Calculated properties

* ordered Sr$_{2}$Ge$_{0.5}$Sn$_{0.5}$ (space group R-3m): SCAN calculated E$_{g}$^dir 0.569 eV
* SnPtS$_{4}$ (space group P-3m1), at p = 0.5 GPa: optB88-vdW calculated E$_{g}$^dir 1.423 eV
* otavite (CdCO3) (space group R-3c), at 1.5 GPa: HSE06 calculated E$_{g}$^dir 5.389 eV
* Rb$_{2}$CaMgF$_{6}$ (space group Fm-3m): HISS calculated E$_{g}$^dir 10.36 eV, arithmetic mean of the Voigt and Reuss shear moduli 36.46 GPa, VRH Young's modulus 91.62 GPa, c$_{11}$ 123.1 GPa, c$_{12}$ 32.51 GPa, c$_{44}$ 31.53 GPa
* BTe (space group P-3m1): HSE06+D3 calculated E$_{g}$^dir 3.422 eV
* Zn$_{2}$SnO$_{4}$ (space group Pbam): HSE06 calculated E$_{g}$^dir 3.151 eV
* Li2ZnSiS4 (space group Pmn21): PBEsol+D3 calculated E$_{g}$^dir 2.968 eV
* Ba$_{3}$P$_{2}$O$_{2}$S$_{6}$ (space group P-3m1): r²SCAN+rVV10 calculated E$_{g}$^dir 2.357 eV
* Y$_{2}$AlInCl$_{8}$ (space group P-1): evGW@r²SCAN calculated E$_{g}$^dir 5.053 eV
* PbAg$_{2}$Se$_{2}$ (space group I4/mmm): HSE12s calculated E$_{g}$^dir 0.799 eV, optical transition energy (median) 3.258 eV
* HgZn2Te3 (space group P3m1): EV93 calculated E$_{g}$^dir 0.694 eV
* MgCN$_{2}$ (space group P6$_{3}$/mmc), sheared by +1.5% between the [1-100] and [11-20] axes: HSE06 calculated E$_{g}$^dir 5.316 eV
* LiCuHfBr$_{6}$ (space group R3), sheared by +1.5% between the [1-100] and [0001] axes: HSE06+D3(BJ) calculated E$_{g}$^dir 3.558 eV, elastic strain energy 0.119 meV per atom, shearing stress (τ) 0.098 GPa
* Mg$_{2}$C$_{3}$ (space group C2/m), +1.5% isotropic strain within the (100) plane: HISS calculated E$_{g}$^dir 3.213 eV, elastic strain energy 2.099 meV per atom, average in-plane stress (tensile positive) 2.029 GPa
* Li$_{2}$TlAsBr$_{6}$ (space group R-3): r²SCAN calculated E$_{g}$^dir 2.764 eV
* InAl3Sb4 (space group R3m): DD-r²SCANH calculated E$_{g}$^dir 1.596 eV
* LaScO$_{3}$ (space group Imma): QSGW calculated E$_{g}$^dir 6.747 eV [experimental value: LaScO3 (Pnma): band gap = 6.0 eV (onset of optical conductivity)]
* Cu₂CdGeSSe₃ (space group Cm, monoclinic): HSE12s calculated E$_{g}$^dir 1.244 eV
* chalcopyrite ZnGeP2 (space group I-42d), +1% biaxial strain in the (110) plane: HSE06 calculated E$_{g}$^dir 2.123 eV, elastic strain energy 2.280 meV per atom, average in-plane stress (tensile positive) 1.791 GPa [experimental value: unstrained ZnGeP2 (I-42d): smallest direct gap = 2.39 eV (300 K, reflectance spectra)]
* NaPS$_{2}$ (space group R3m): PBEsol calculated E$_{g}$^dir 1.182 eV
* rhombohedral KNbO3 (space group R3m), -2% biaxial strain in the (11-20) plane: GW (G0W0@HSE06) calculated E$_{g}$^dir 4.658 eV
* BiCuOS (space group P4/nmm): r²SCAN-L calculated E$_{g}$^dir 0.719 eV [experimental value: band gap = 1.07 eV (approximate)]
* LiIrTe$_{2}$ (space group P-3m1): HSE06 calculated E$_{g}$^dir 1.054 eV, hole effective mass (harmonic mean over directions) 0.359 m0
* MgGa$_{2}$GeN$_{4}$ (space group I-42m), -1.5% axial strain along [001] at fixed cross-section: PBEsol+D3(BJ) calculated E$_{g}$^dir 2.231 eV
* Ga2Se2Te (space group I41md), +4.5% biaxial strain in the (100) plane, other dimensions held: B1WC calculated E$_{g}$^dir 2.163 eV
* Rb$_{4}$AuI$_{2}$Cl (space group P2/m): HISS calculated E$_{g}$^dir 3.971 eV
* Cs$_{2}$TeO$_{4}$ (space group I-42m), in the unit cell of Rb$_{2}$TeO$_{4}$: PBEsol calculated E$_{g}$^dir 3.103 eV
* BeCu$_{2}$Cl$_{4}$ (space group I-42m), at p = 16 GPa: HSE03 calculated E$_{g}$^dir 4.290 eV
* scheelite-type ScVO$_{4}$ (space group I4$_{1}$/a), +1.5% biaxial strain in (001), no Poisson relaxation: GW (G0W0@r²SCAN) calculated E$_{g}$^dir 4.043 eV [experimental value: unstrained ScVO4 (I41/amd): optical gap = 3.49 eV (77 K, lowest band of the luminescence excitation spectrum)]
* ZnIn$_{2}$Se$_{4}$ (space group R3m), in the unit cell of ZnIn$_{2}$S$_{4}$: LDA+U calculated E$_{g}$^dir 0.741 eV [experimental value: unstrained ZnIn2Se4 (phase not stated): smallest direct gap = 2.0 eV]
* InGa2P3 (space group I-4m2), +1.2% biaxial strain in the (001) plane: HSE06 calculated E$_{g}$^dir 1.976 eV, elastic strain energy 2.414 meV per atom, average in-plane stress (tensile positive) 1.474 GPa
* MgTiRhIn (space group F-43m), in the unit cell of MgTiRhAl: GW (G0W0@r²SCAN) calculated E$_{g}$^dir 1.590 eV